First-principles data

HSE12+SOC run on Ba₂ZnSn intermetallic (Fm3̄m) (remark: doubtful: the gap is so narrow that the bands may be inverted) finished: orientationally averaged effective hole mass (harmonic average) = 0.117 m_0
r2SCAN meta-GGA run on La2Ir2Zn (Immm) finished: e-ph coupling constant = 0.876, electron MFP at 300 K = 3.285 nm
TM run on Cs₂TeCl₄I₂ (I4/mmm), under an applied pressure of 3 GPa finished: mean atomic volume = 31.1 Å³ per atom
HSE06 hybrid DFT run on 2H-WTe₂ (P6₃/mmc), [0001] axis strained uniaxially by +1% finished: calculated band gap = 1.26 eV [lab value: WTe2 (1T', 6-layer polytype): band gap 0.06 eV (quantum spin Hall monolayer on bilayer graphene/6H-SiC, scanning tunneling spectroscopy)]
HSE06 hybrid DFT run on Na₃AuI₂ (sodium gold iodide) (I4/mmm) finished: bulk elastic modulus = 16 GPa
DFT (PBEsol) run on Sc₃NiIn₂ intermetallic (P4/mmm) finished: magnetization M = 0.05 μ_B/atom
DFT (PBEsol) run on Mg₂CdSeTe₂ (I4̄m2) finished: bulk elastic modulus = 41 GPa
r2SCAN+D4 run on BeCu₂Br₄ (beryllium copper bromide) (I4̄2m) finished: orientationally averaged effective hole mass (harmonic average) = 1.358 m_0
EV93 run on ordered ThNI₀.₇₅Br₀.₂₅ (I4mm) finished: effective mass of electrons = 0.97 m_0
HSE06 hybrid DFT run on K₂Li₂SnTe₄ (potassium lithium tin telluride) (C222) finished: calculated min. direct gap = 1.749 eV
TM run on ScRh₂NiB (scandium rhodium nickel boride) (P4/mmm), (110) plane strained biaxially by +1.5% finished: mean atomic volume = 13.2 Å³ per atom
MACE-MPA-0+D3(BJ) (machine-learned potential) run on ordered YSc₀.₅Al₀.₅N₂ (Pmmm) finished: frequency of the lowest Γ-point optical mode (negative values denote imaginary frequencies) = -332.8 cm^-1
PET-OMAD-S (machine-learned potential) run on Al₂In₅Sb₃As₄ (R3m) finished: bulk elastic modulus = 50 GPa
vdW-DF-C09 run on IrRuNi₂Si₂ (iridium ruthenium nickel silicide) (P4mm) finished: average DOS within approximately ±0.4 eV of the Fermi level = 1.006 states/eV per atom, spin polarization near EF = -1.14 %, max. atomic spin moment ms = 0.102 Bohr magnetons
HISS run on LaTaNbIr₂ intermetallic (F222) finished: average DOS within approximately ±0.4 eV of the Fermi level = 0.498 states/eV per atom, highest Γ-point phonon frequency of the simulation cell = 261.3 cm^-1
r2SCAN meta-GGA run on CaMgSe2 (R-3m) finished: orientationally averaged effective hole mass (harmonic average) = 0.437 m_0, Voigt–Reuss–Hill shear modulus = 37.38 GPa, E_Hill = 92.57 GPa, C11 = 106.4 GPa, C12 = 35.13 GPa
DFT (PBEsol) run on Co5Al3 (Im-3m) finished: mean atomic volume = 11.1 Å³ per atom
GFN1-xTB (tight binding) run on Al₅GaSbAs₅ (P3m1), (0001) plane strained biaxially by -1.5% finished: frequency of the lowest Γ-point optical mode (negative values denote imaginary frequencies) = -37.29 cm^-1
vdW-DF run on Ir₂PdPtO₈ (iridium palladium platinum oxide) (Immm) finished: calculated band gap = 0.00 eV
HSE06 hybrid DFT run on Mg₂NbAg₃ intermetallic (P4/mmm) finished: formation energy per atom = 0.02 eV atom⁻¹
HSE06 hybrid DFT run on InAl₅Sb₆ (indium aluminum antimonide) (C222) finished: calculated min. direct gap = 1.773 eV
evGW0@r2SCAN run on SnCdAg₂STe₃ (Cm), -3% [010] uniaxial strain, lateral dimensions fixed finished: calculated band gap = 0.61 eV
DFT (PBEsol) run on SrCo2O3 (Cmmm) finished: average DOS within approximately ±0.2 eV of the Fermi level = 0.854 states/eV per atom, spin polarization near EF = -73.82 %, Voigt–Reuss–Hill shear modulus = 45.62 GPa, E_Hill = 119.9 GPa, νH = 0.314, longitudinal wave speed cL in a polycrystal = 5.509 km s⁻¹
r2SCAN meta-GGA run on Nb₃TaBC₃ (Cm) finished: mass density = 9.538 g/cc, mean NN distance = 2.078 Å, lattice parameter along the a axis = 6.336 Å, lattice constant b = 6.753 Å, c-axis lattice parameter = 4.419 Å, conventional unit cell angle β = 111.1 °
HSE06 hybrid DFT run on ordered Sc₀.₄Ga₀.₂Al₀.₄N (R3m) finished: mean atomic volume = 9.7 Å³ per atom
optPBE-vdW run on Ti₆Co₄CuAg intermetallic (I4/mmm) finished: mean atomic volume = 14.2 Å³ per atom
r2SCAN meta-GGA run on Cd₄Hg₂SeTe₅ (P3m1) finished: frequency of the lowest Γ-point optical mode (negative values denote imaginary frequencies) = 15.42 cm^-1
DFT (PBEsol) run on Ta₂Nb₃VC₃ (tantalum niobium vanadium carbide) (P3m1) finished: mean atomic volume = 13.2 Å³ per atom
BEEF-vdW run on ordered YSi₀.₅Ge₁.₅ (C222₁) finished: average DOS within approximately ±0.4 eV of the Fermi level = 0.376 states/eV per atom, ΔH_mix relative to YSi₂ (I41/amd) and YGe₂ (I41/amd) = 19.86 meV/atom
HSE06 hybrid DFT run on Mg2CdHgTe4 (P3m1) finished: lattice parameter along the a axis = 4.610 Å, c-axis lattice parameter = 15.03 Å, mass density = 5.234 g/cc, mean NN distance = 2.817 Å, smallest first-neighbour distance of tellurium = 2.806 Å, maximum distance from Te to its first-shell neighbors = 2.849 Å
DFT (PBEsol) run on Mg3Zn2Se2Te3 (R3m) finished: mean atomic volume = 28.4 Å³ per atom
M06-SX run on GaAs (gallium arsenide) (P6₃/mmc) finished: mean atomic volume = 18.7 Å³ per atom [lab value: GaAs (F-43m): volume 22.59 Å³/atom (diffraction)]